First-principles data

## Sc3Al2N5 (space group R-3m), -4.5% biaxial strain in the (0001) plane
PET-OMat-S (machine-learned potential) results
cell volume per atom: 9.5 A^3/atom

## trigonal TiSn₂S₅Se (space group P3m1)
LDA results
cell volume per atom: 21.1 A^3/atom

## rhombohedral BiFeO₃, external pressure of 15 GPa
PET-OMat-S (machine-learned potential) results
cell volume per atom: 10.8 A^3/atom
expt.: BiFeO3 (R3c) at ambient pressure: volume 12.47 Å³/atom (295 K, diffraction)

## orthorhombic Sr₂ZrTiO₆ (space group Amm2), relaxed from orthorhombic Amm2
MACE-MPA-0 (machine-learned potential) results
cell volume per atom: 13.8 A^3/atom

## rhombohedral B₂NP (space group R3m), biaxially strained by -1% in the (0001) plane
PBE results
cell volume per atom: 8.7 A^3/atom

## cubic ZnTiO₃ (space group Pm3̄m)
PBEsol results
cell volume per atom: 11.0 A^3/atom

## InP, biaxially strained by -1% in the (001) plane
Vashishta (force field) results
cell volume per atom: 25.0 A^3/atom
expt.: unstrained InP (F-43m): volume 25.27 Å³/atom (diffraction)

## SiSn (space group Pmm2)
r²SCAN+D3(BJ)-ATM results
cell volume per atom: 26.8 A^3/atom